When Ga2Al2GeO8 (Cm) is calculated with SevenNet-l3i5 (machine-learned potential), the Hill shear modulus is 80.76 GPa, the Young's modulus E in the Hill approximation is 207.2 GPa, the VRH Poisson's ratio is 0.283, the polycrystalline longitudinal sound velocity is 7.557 km/s, the polycrystalline transverse sound velocity is 4.158 km/s and the Debye temperature (elastic) is 624.7 K.

We ran PET-OMat-S (machine-learned potential) on TiNiSi4 (#166) and found that its Hill shear modulus is 63.89 GPa, its Young's modulus E in the Hill approximation is 163.1 GPa, its C11 is 188.5 GPa, its C12 is 94.90 GPa, its C13 is 72.78 GPa and its C33 is 236.2 GPa.

We ran PET-OMat-S (machine-learned potential) on Si3Sb4 (#220) and found that its Hill shear modulus is 14.98 GPa, its Young's modulus E in the Hill approximation is 39.72 GPa, its C11 is 47.70 GPa, its C12 is 33.31 GPa and its C44 is 24.35 GPa.

We ran DFT-LDA on RbMgF3 (#221) (lattice fixed to that of KMgF3) and found that its Hill shear modulus is 65.26 GPa, its Young's modulus E in the Hill approximation is 164.6 GPa, its C11 is 209.1 GPa, its C12 is 67.96 GPa and its C44 is 61.96 GPa.

We ran SevenNet-0 (machine-learned potential) on ZrAlMo4N6 (#164) and found that its Hill shear modulus is 99.19 GPa, its Young's modulus E in the Hill approximation is 271.3 GPa, its C11 is 442.5 GPa, its C12 is 252.6 GPa, its C13 is 269.5 GPa and its C33 is 674.3 GPa.

When Ta2Nb3C2N3 (#38) is calculated with PET-MAD-S 1.6 (machine-learned potential), the Hill shear modulus is 179.2 GPa, the Young's modulus E in the Hill approximation is 436.8 GPa, the VRH Poisson's ratio is 0.219, the polycrystalline longitudinal sound velocity is 6.871 km/s, the polycrystalline transverse sound velocity is 4.123 km/s and the Debye temperature (elastic) is 608.2 K.

When Sn5Si7 (#156) is calculated with MACE-MPA-0 (machine-learned potential), the Hill shear modulus is 26.60 GPa, the Young's modulus E in the Hill approximation is 70.33 GPa, the C11 is 100.5 GPa, the C12 is 52.77 GPa, the C13 is 39.34 GPa and the C33 is 129.3 GPa.

When GdAuSn (F-43m) (on the lattice of ScAuSn) is calculated with GGA-PBEsol, the Hill shear modulus is 54.68 GPa, the Young's modulus E in the Hill approximation is 146.4 GPa, the C11 is 223.4 GPa, the C12 is 114.9 GPa, the C44 is 54.96 GPa and the highest spin moment of any atom is 6.806 μ_B.

When Fe2Co5Cu3 (P3m1) is calculated with EAM (force field), the Hill shear modulus is 52.53 GPa, the Young's modulus E in the Hill approximation is 141.4 GPa, the C11 is 227.0 GPa, the C12 is 143.3 GPa, the C13 is 86.85 GPa and the C33 is 293.4 GPa.

When Ba6SnSiO10 (I-42m) is calculated with rigid-ion Morse (force field), the Hill shear modulus is 31.97 GPa, the Young's modulus E in the Hill approximation is 80.73 GPa, the C11 is 87.67 GPa, the C12 is 31.45 GPa, the C13 is 44.27 GPa and the C33 is 98.52 GPa.

We ran GGA-PBEsol on InGaN2 (#123) and found that its Hill shear modulus is 115.0 GPa, its Young's modulus E in the Hill approximation is 287.9 GPa, its C11 is 367.6 GPa, its C12 is 69.72 GPa, its C13 is 140.1 GPa and its C33 is 303.2 GPa.

We ran SevenNet-0 (machine-learned potential) on Sr2RuNbO6 (#123) and found that its Hill shear modulus is 62.40 GPa, its Young's modulus E in the Hill approximation is 165.4 GPa, its C11 is 269.5 GPa, its C12 is 103.2 GPa, its C13 is 98.15 GPa and its C33 is 285.6 GPa.

When Ge3Sb4 (#220) is calculated with SevenNet-l3i5 (machine-learned potential), the Hill shear modulus is 4.78 GPa, the Young's modulus E in the Hill approximation is 12.16 GPa, the C11 is 12.78 GPa, the C12 is 7.04 GPa, the C44 is 6.71 GPa and the VRH Poisson's ratio is 0.274.

We ran PET-OMAD-S (machine-learned potential) on CaCo2Se4 (Fd-3m) and found that its Hill shear modulus is 18.28 GPa, its Young's modulus E in the Hill approximation is 50.90 GPa, its C11 is 99.39 GPa, its C12 is 68.03 GPa, its C44 is 20.26 GPa and its VRH Poisson's ratio is 0.392.

When TaNbSb2 (#8) is calculated with GGA-PBEsol (remark: doubtful), the Hill shear modulus is 67.15 GPa, the Young's modulus E in the Hill approximation is 174.4 GPa, the VRH Poisson's ratio is 0.298, the polycrystalline longitudinal sound velocity is 4.743 km/s, the polycrystalline transverse sound velocity is 2.542 km/s and the Debye temperature (elastic) is 308.0 K.

When Ba2BiNbO6 (#123) is calculated with MACE-MPA-0 (machine-learned potential), the Hill shear modulus is 49.59 GPa, the Young's modulus E in the Hill approximation is 128.7 GPa, the C11 is 215.6 GPa, the C12 is 53.24 GPa, the C13 is 51.00 GPa and the C33 is 209.9 GPa.

When NbTi2VO8 (#8) is calculated with PET-OMat-S+D3(BJ) (machine-learned potential), the Hill shear modulus is 57.21 GPa, the Young's modulus E in the Hill approximation is 154.3 GPa, the VRH Poisson's ratio is 0.349, the polycrystalline longitudinal sound velocity is 7.832 km/s, the polycrystalline transverse sound velocity is 3.775 km/s and the Debye temperature (elastic) is 541.9 K.

When RuCo2Si6 (#71) is calculated with PET-OMat-S (machine-learned potential), the Hill shear modulus is 39.33 GPa, the Young's modulus E in the Hill approximation is 109.6 GPa, the VRH Poisson's ratio is 0.393, the polycrystalline longitudinal sound velocity is 6.551 km/s, the polycrystalline transverse sound velocity is 2.752 km/s and the Debye temperature (elastic) is 386.6 K.

We ran PET-OMAD-S (machine-learned potential) on Hf3Bi2S3 (#189) and found that its Hill shear modulus is 41.24 GPa, its Young's modulus E in the Hill approximation is 105.5 GPa, its C11 is 166.4 GPa, its C12 is 71.45 GPa, its C13 is 46.45 GPa and its C33 is 93.06 GPa.

When L12 Pd3Pt is calculated with SevenNet-l3i5 (machine-learned potential), the Hill shear modulus is 56.96 GPa, the Young's modulus E in the Hill approximation is 155.3 GPa, the C11 is 229.7 GPa, the C12 is 168.7 GPa, the C44 is 86.39 GPa and the VRH Poisson's ratio is 0.363.

We ran PET-MAD-S 1.6 (machine-learned potential) on Ga3Al2P2Sb3 (#44) and found that its Hill shear modulus is 35.54 GPa, its Young's modulus E in the Hill approximation is 88.81 GPa, its VRH Poisson's ratio is 0.249, its Vickers hardness (empirical model) is 5.367 GPa, its polycrystalline longitudinal sound velocity is 4.846 km/s and its polycrystalline transverse sound velocity is 2.800 km/s.

When zinc-blende AlP (F-43m) is calculated with GGA-PBE, the Hill shear modulus is 47.13 GPa, the Young's modulus E in the Hill approximation is 118.8 GPa, the C11 is 125.7 GPa, the C12 is 61.31 GPa and the C44 is 60.84 GPa.

We ran GFN1-xTB (tight binding) on Ge (#63) and found that its Hill shear modulus is 25.72 GPa, its Young's modulus E in the Hill approximation is 67.67 GPa, its VRH Poisson's ratio is 0.315, its Vickers hardness (empirical model) is 3.884 GPa, its polycrystalline longitudinal sound velocity is 4.533 km/s and its polycrystalline transverse sound velocity is 2.354 km/s. Experiment gives Ge (Fd-3m) a shear modulus of 54.5 GPa (isotropic aggregate from single-crystal data), a Young's modulus of 131.6 GPa (isotropic aggregate from single-crystal data), a Poisson's ratio of 0.27 (298 K), a Knoop hardness of 7.65 GPa, a longitudinal speed of sound of 5400 m/s, or 5.4 km/s (low frequency) and a transverse speed of sound of 3.18 km/s (298 K, quasi-isotropic).

We ran PET-MAD-S 1.6 (machine-learned potential) on Ti3InN4 (#221) and found that its Hill shear modulus is 142.2 GPa, its Young's modulus E in the Hill approximation is 360.4 GPa, its C11 is 455.6 GPa, its C12 is 159.1 GPa and its C44 is 138.4 GPa.